Calculated properties

According to r2SCAN, Al3Cu (Pm-3m) has an average volume per atom of 15 Å^3/atom.

At the SCAN level, ordered Hf0.25Ti0.75Si (Pm) shows a computed bandgap energy of 0.0 eV.

At the TPSS level, Ge3As4 (P6_3/m) shows a DOS near EF (about ±0.4 eV) of 0.273 states/eV per atom.

According to PBEsol, Ti2CoNi3Si6 (Amm2) (+1% uniaxial strain along [001]) has a distance from Ni to its farthest first-shell neighbor of 2.461 Å and an average transverse strain of -0.388 %.

At the SevenNet-l3i5 (machine-learned potential) level, ordered Mg0.75Zn0.25O (Pmm2) shows an E_f of -2.3 eV/atom.

According to PBE, KSbS2 (R-3m) has a compression modulus of 40 GPa.

At the PBE+U level, CsAgMnO3 (Cmcm) shows a largest single-site spin moment (m_max) of 3.150 Bohr magnetons.

According to r2SCAN, LiBiH6 (R-3) (remark: doubtful: it includes the strain energy of another functional's geometry) has an E_f of 0.5 eV/atom.

According to PBEsol, Hf3N4 (I-43d) has an E_f of -1.5 eV/atom.

At the PBE level, GeSi2O6 (C222) (+2% uniaxial strain along [010]) shows an effective mass of electrons of 0.54 m_0.

According to MACE-MPA-0 (machine-learned potential), ordered Sc0.5In0.375Al0.125N (Pm) has an E_f of -1.0 eV/atom.

According to MS2, Li2MgIn (Fm-3m) has an E_f of -0.2 eV/atom.

As measured, HfN (Fm-3m) has a volume of 11.53 Å³/atom (diffraction). At the TPSS level, rock-salt HfN (Fm-3m) shows an average volume per atom of 12 Å^3/atom.

According to PBEsol, ordered In0.2Ga0.6Al0.2P (R3m) has a hole conductivity effective mass (directional harmonic mean) of 0.279 m_0.

Experimentally, HgSO4 (Pmn21) has a volume of 12.65 Å³/atom (diffraction). According to PBEsol, HgSO4 (F-43m) has an average volume per atom of 25 Å^3/atom.

According to PBEsol, SrCaZrPtO6 (Pmmm) (remark: doubtful) has a DOS near EF (about ±0.2 eV) of 0.243 states/eV per atom.